{"compound": "F4PdSr", "space_group": "I4/mcm", "method": "r²SCAN", "electron effective mass for density of states calculations [m₀]": 3.7, "CB effective density of states at 300 K [per cm³]": 1.8e+20, "energy difference between the first and second conduction bands [eV]": 0.26, "hole effective mass [m₀]": 13, "hole density-of-states effective mass [m₀]": 14, "300 K effective density of valence-band states N_V [per cm³]": 1.4e+21}
{"compound": "Ag4AuTe5", "space_group": "I4/m", "method": "r2SCAN+rVV10", "mean Bader charge on silver atoms [e]": 0.18, "mean Bader charge on gold atoms [e]": -0.21, "mean Bader charge on tellurium atoms [e]": -0.10}
{"compound": "TaNb4Se2S2", "space_group": "C2/m", "method": "r²SCAN", "mean atomic volume [Å³/atom]": 18.0}
{"compound": "Bi2OS2", "space_group": "Ibam", "expt.": "Bi2OS2 (P4/nmm): optical gap = 0.99 eV (from a Tauc plot that assumes a direct transition, at an unstated temperature, by diffuse reflectance, on a powder)", "method": "r2SCAN+rVV10", "theoretical bandgap energy [eV]": 1.52}
{"compound": "shandite-type Co3InS2Sn", "system": "recoil-free γ-ray resonance absorption by tin-119", "method": "r²SCAN", "Sn isomer shift relative to CaSnO3 or SnO2 [mm/s]": 2.05, "Mössbauer quadrupole splitting of tin [mm/s]": 2.49, "electric field gradient V_zz at Sn [×10²¹ V/m²]": -30.1, "tin electric field gradient (EFG) asymmetry parameter": 0.00}
{"compound": "Hf2AuIn", "space_group": "P4/mmm", "method": "r²SCAN", "shear modulus [GPa]": 53.3, "Young's modulus [GPa]": 140, "Poisson ratio (ν)": 0.31, "ρ_calc [g cm⁻³]": 13.8, "bulk modulus under hydrostatic loading [GPa]": 125, "elastic anisotropy index Aᵁ": 0.62}
{"compound": "Br8RbSn2V", "space_group": "P-1", "method": "r2SCAN+U+rVV10", "volume magnetization μ_0M [T]": 0.060}
{"compound": "C4H12O10Sr", "space_group": "P-1", "method": "r2SCAN+rVV10", "average QTAIM atomic volume of Sr [Å3]": 16.5, "average QTAIM atomic volume of H [Å3]": 2.5, "average QTAIM atomic volume of C [Å3]": 5.6, "average QTAIM atomic volume of O [Å3]": 17.1}
{"compound": "GeK2S5Ti", "space_group": "Cmc2_1", "method": "r2SCAN+rVV10 shifted to the HSE06 gap", "refractive index at 589 nm for light polarized along a": 2.67, "n (E ∥ b, λ = 589 nm)": 2.52, "refractive index along the c axis at 589 nm": 2.37}
{"compound": "AgAl3Y2Zn4", "space_group": "P-4m2", "method": "r²SCAN", "orbital-resolved DOS at E_F for Y 4d (eV⁻¹ per Y atom)": 0.77, "orbital-resolved DOS at E_F for Ag 4d (eV⁻¹ per Ag atom)": 0.062, "orbital-resolved DOS at E_F for Zn 3d (eV⁻¹ per Zn atom)": 0.011, "orbital-resolved DOS at E_F for Al 3p (eV⁻¹ per Al atom)": 0.33}
{"compound": "Ge4Ir2LaY", "space_group": "Immm", "method": "r²SCAN", "N(E_F) with SOC [per eV per atom]": 0.38}
{"compound": "Bi2Eu2KRb", "space_group": "P4mm", "method": "r2SCAN+rVV10", "E_hull [meV per atom]": 42, "E_coh per atom [eV per atom]": 2.74, "ρ_calc [g cm⁻³]": 5.35, "formation energy with SOC [eV per atom]": -0.787}
{"compound": "C18H15Br2NO2", "space_group": "Pc", "method": "r2SCAN+rVV10 shifted to the HSE06 gap", "long-wavelength limit of the optical refractive index n_∞": 1.83, "optical permittivity ε_opt": 3.36, "real refractive index (589 nm)": 1.94, "birefringence in the long-wavelength limit": 0.192, "birefringence value (Δn) at λ = 589 nm": 0.285, "Abbe value": 7.6}
{"compound": "FrH2Rb", "space_group": "P4/mmm", "method": "r2SCAN+rVV10", "theoretical smallest valence-to-conduction band separation at the same k-point [eV]": 2.14, "theoretical E_g^SOC [eV]": 2.08, "theoretical lowest direct energy gap with spin–orbit effects [eV]": 2.08}
{"compound": "CSi2V2Y2", "space_group": "C2/m", "method": "r²SCAN", "total magnetic moment per atom [Bohr magnetons per atom]": 0.00}
{"compound": "Fe3O4", "space_group": "P2/m", "method": "r2SCAN+U", "300 K effective density of valence-band states N_V [per cm³]": 9.4e+19, "energy separation to the next valence band of the same spin [eV]": 0.18, "depth of the opposite-spin valence-band top below the VBM [eV]": 0.15}
{"compound": "CuRhSi2Y", "space_group": "I-4m2", "method": "r²SCAN", "orbital-resolved DOS at E_F for Y 4d (eV⁻¹ per Y atom)": 0.77, "orbital-resolved DOS at E_F for Rh 4d (eV⁻¹ per Rh atom)": 0.94, "orbital-resolved DOS at E_F for Cu 3d (eV⁻¹ per Cu atom)": 0.21, "orbital-resolved DOS at E_F for Si 3p (eV⁻¹ per Si atom)": 0.38}
{"compound": "CsH3MgN2", "space_group": "Pnma", "method": "r2SCAN shifted to the HSE06 gap", "photon energy at which the direct absorption coefficient reaches 1 μm⁻¹ [eV]": 3.34, "theoretical optical absorption onset relative to E_g [eV]": 0.28, "photon energy at which the direct absorption coefficient reaches 10 μm⁻¹ [eV]": 4.75, "direct absorption coefficient at 589 nm [per μm]": 0.00, "ideal solar conversion efficiency of a 0.5 micron thick PV cell without phonon-assisted absorption [%]": 2.5}
{"compound": "AlEu2O7Sb", "space_group": "Imma", "method": "r²SCAN", "average QTAIM atomic volume of Eu [Å3]": 14.6, "average QTAIM atomic volume of Al [Å3]": 3.4, "average QTAIM atomic volume of Sb [Å3]": 8.9, "average QTAIM atomic volume of O [Å3]": 13.1}
{"compound": "F2O4SeSr2", "space_group": "C2/c", "method": "r²SCAN", "4p orbital population per Se atom (occupied states)": 1.4, "centre of gravity of the occupied Se 4p states with respect to the top of the valence band [eV]": -5.15, "2p orbital population per O atom (occupied states)": 4.9, "centre of gravity of the occupied O 2p states with respect to the top of the valence band [eV]": -2.02, "2p orbital population per F atom (occupied states)": 5.8, "centre of gravity of the occupied F 2p states with respect to the top of the valence band [eV]": -2.46}
{"compound": "CrF6Sr", "space_group": "R-3", "method": "r2SCAN+U shifted to the HSE06 gap", "photon energy at which the direct absorption coefficient reaches 1 μm⁻¹ [eV]": 3.35, "theoretical optical absorption onset relative to E_g [eV]": 0.13, "photon energy at which the direct absorption coefficient reaches 10 μm⁻¹ [eV]": 5.29, "direct absorption coefficient at 589 nm [per μm]": 0.00, "ideal solar conversion efficiency of a 0.5 micron thick PV cell without phonon-assisted absorption [%]": 0.9}
{"compound": "F15TiZr3", "space_group": "C2/c", "method": "r2SCAN+U", "nearest-neighbour bond length d(Ti–F) [Å]": 1.98, "nearest-neighbour bond length d(Zr–F) [Å]": 2.07}
{"compound": "Bi2U", "space_group": "P4/nmm", "expt.": "ordered moment = 2.1 μB (for U, 80 K)", "method": "r2SCAN+rVV10", "max. atomic-sphere spin moment m_s [μB]": 2.49}
{"compound": "C10H13ClN4O", "space_group": "Cc", "method": "r2SCAN+rVV10", "nearest-neighbour bond length d(H–N) [Å]": 1.02, "nearest-neighbour bond length d(C–H) [Å]": 1.09, "nearest-neighbour bond length d(C–O) [Å]": 1.24, "nearest-neighbour bond length d(C–N) [Å]": 1.30, "C–C nearest-neighbor distance [Å]": 1.41, "nearest-neighbour bond length d(C–Cl) [Å]": 1.75}
{"compound": "Ba2GeSi3Zn4", "space_group": "P-4m2", "method": "r²SCAN", "orbital-resolved DOS at E_F for Ba 5d (eV⁻¹ per Ba atom)": 0.19, "orbital-resolved DOS at E_F for Zn 3d (eV⁻¹ per Zn atom)": 0.014, "orbital-resolved DOS at E_F for Ge 4s (eV⁻¹ per Ge atom)": 0.065, "orbital-resolved DOS at E_F for Ge 4p (eV⁻¹ per Ge atom)": 0.48, "orbital-resolved DOS at E_F for Si 3p (eV⁻¹ per Si atom)": 0.40}
{"compound": "AuInLa6", "space_group": "I4/mmm", "method": "r²SCAN", "N(E_F) [per eV per atom]": 1.03}
{"compound": "As4HfSc3", "space_group": "Cmmm", "method": "r²SCAN", "imaginary part of the interband dielectric function at 0.5 eV": 5.0, "imaginary part of the interband dielectric function at 0.75 eV": 5.3, "imaginary part of the interband dielectric function at 1 eV": 7.7, "imaginary part of the interband dielectric function at 1.25 eV": 8.5, "imaginary part of the interband dielectric function at 1.5 eV": 8.7, "imaginary part of the interband dielectric function at 2 eV": 10}
{"compound": "AsCsCuNa", "space_group": "P2_1/m", "method": "HSE06", "theoretical bandgap energy [eV]": 1.26}
{"compound": "Ca2Cl2CuO2", "space_group": "I4/mmm", "method": "r²SCAN", "electron effective mass for density of states calculations [m₀]": 2.8, "CB effective density of states at 300 K [per cm³]": 1.2e+20, "gap to the next-higher conduction band in the same spin channel [eV]": 3.33, "hole effective mass [m₀]": 0.58, "hole density-of-states effective mass [m₀]": 2.5, "300 K effective density of valence-band states N_V [per cm³]": 1e+20}
{"compound": "InIr", "space_group": "C2/m", "method": "r²SCAN", "nearest-neighbour bond length d(Ir–In) [Å]": 2.68, "Ir–Ir nearest-neighbor distance [Å]": 2.77}
{"compound": "AsBaClSr", "space_group": "R3m", "method": "r2SCAN + SOC", "SOC-induced valence-band spin splitting [meV]": 0.00, "spin-splitting energy ΔE (CB) [meV]": 0.00}
{"compound": "La3Ni2Ru", "space_group": "P4/mmm", "method": "r²SCAN", "C_abs/V of a small sphere in water (400–700 nm) [μm²/μm³]": 15, "C_abs/V of a small sphere in water (700–1350 nm) [μm²/μm³]": 4.8}